{"formula": "monoclinic C12H28NiP2Se4", "sg": "P2_1/c", "case": "at 1.5 GPa", "xc": "DD-RSH-CAM", "calculated direct gap E_g,dir [eV]": 5.520}
{"formula": "monoclinic C6I2N4S2", "sg": "P2_1/c", "case": "at 6 GPa", "xc": "HSE06+D3", "calculated direct gap E_g,dir [eV]": 1.121}
{"formula": "cubic Cs3SF", "sg": "Pm-3m", "xc": "evGW@r2SCAN", "calculated direct gap E_g,dir [eV]": 4.508}
{"formula": "monoclinic benzene (C6H6)", "sg": "P2_1/c", "case": "ε_biax = +1.5% in the (001) plane", "xc": "DD-PBE0", "calculated direct gap E_g,dir [eV]": 7.128}
{"formula": "tetragonal ordered Hf0.75Zr0.25O2", "sg": "P-4m2", "xc": "DFT (r2SCAN)", "calculated direct gap E_g,dir [eV]": 4.954}
{"formula": "post-aragonite barium carbonate", "xc": "LAK", "calculated direct gap E_g,dir [eV]": 5.366}
{"formula": "monoclinic InBiSi2O7", "sg": "C2", "xc": "B3PW91", "calculated direct gap E_g,dir [eV]": 5.127, "median energy of optical transitions [eV]": 10.93}
{"formula": "orthorhombic Mg2ZnSe2Te", "sg": "Cmc2_1", "xc": "DFT (LDA)", "calculated direct gap E_g,dir [eV]": 1.891}
{"formula": "triclinic C16H10ZnN4O2", "sg": "P-1", "case": "at 6 GPa", "xc": "DFT (LDA)", "calculated direct gap E_g,dir [eV]": 2.216}
{"formula": "trigonal LaAuZnSb2", "sg": "P3m1", "xc": "HSEsol", "calculated direct gap E_g,dir [eV]": 0.151}
{"formula": "monoclinic In3Ga3AsP5", "sg": "Pm", "xc": "WC", "calculated direct gap E_g,dir [eV]": 0.822}
{"formula": "monoclinic C6H3F3", "sg": "C2/c", "case": "at 6 GPa", "xc": "HSE06+D3(BJ)", "calculated direct gap E_g,dir [eV]": 5.343}
{"formula": "monoclinic SbIn3Te6", "sg": "P2_1/m", "xc": "DFT (r2SCAN)", "calculated direct gap E_g,dir [eV]": 0.789}
{"formula": "C2H8ZnN2O4Te2", "sg": "P21/c", "case": "at 8 GPa", "xc": "rVV10", "calculated direct gap E_g,dir [eV]": 1.999}
{"formula": "orthorhombic CsKZnPb", "sg": "Ama2", "case": "keeping the CsKCdPb lattice", "xc": "hybrid DFT (HSE06)", "calculated direct gap E_g,dir [eV]": 0.569}
{"formula": "trigonal lead metavanadate", "sg": "P-31m", "measured": "PbV2O6 (Pnma): band gap = 2.6 eV", "xc": "B3LYP", "calculated direct gap E_g,dir [eV]": 2.153}
{"formula": "orthorhombic Ba2CdAs2", "sg": "Ibam", "case": "[001]–[010] shear strain: +1.5%", "xc": "hybrid DFT (HSE06)", "calculated direct gap E_g,dir [eV]": 1.514, "ΔE vs. the undeformed cell [meV per atom]": 0.372, "stress in shear [GPa]": 0.238}
{"formula": "monoclinic C2H12B2N2", "sg": "P2_1/c", "xc": "HSE06+D3", "calculated direct gap E_g,dir [eV]": 7.748}
{"formula": "orthorhombic indium vanadate", "sg": "Cmcm", "case": "ε_biax = +1% in the (001) plane", "xc": "hybrid DFT (HSE06)", "calculated direct gap E_g,dir [eV]": 4.822, "ΔE vs. the undeformed cell [meV per atom]": 1.616, "average in-plane normal stress (+ tensile, − compressive) [GPa]": 1.897}
{"formula": "orthorhombic C12H8O4S4", "sg": "C222_1", "case": "ε_biax = +2.4% in the (001) plane", "xc": "BLYP+D3", "calculated direct gap E_g,dir [eV]": 1.604}
{"formula": "monoclinic hafnium trisulfide", "sg": "P2_1/m", "measured": "HfS3 (monoclinic ZrSe3-type, P21/m): smallest direct gap = 2.3 eV (nanostructure, UV-vis-NIR absorption)", "xc": "r2SCAN+D3(BJ)", "calculated direct gap E_g,dir [eV]": 1.510}
{"formula": "monoclinic HfPt2Se5Te", "sg": "Cm", "xc": "r2SCAN+rVV10", "calculated direct gap E_g,dir [eV]": 0.703}
{"formula": "Al4CO4", "sg": "Cmc21", "case": "-0.5% uniaxial strain along [100]", "xc": "v2-sregTM", "calculated direct gap E_g,dir [eV]": 4.028}
{"formula": "oxammite (C2H10N2O5)", "case": "ε_biax = +2.4% in the (100) plane", "xc": "RS-DDH", "calculated direct gap E_g,dir [eV]": 7.568}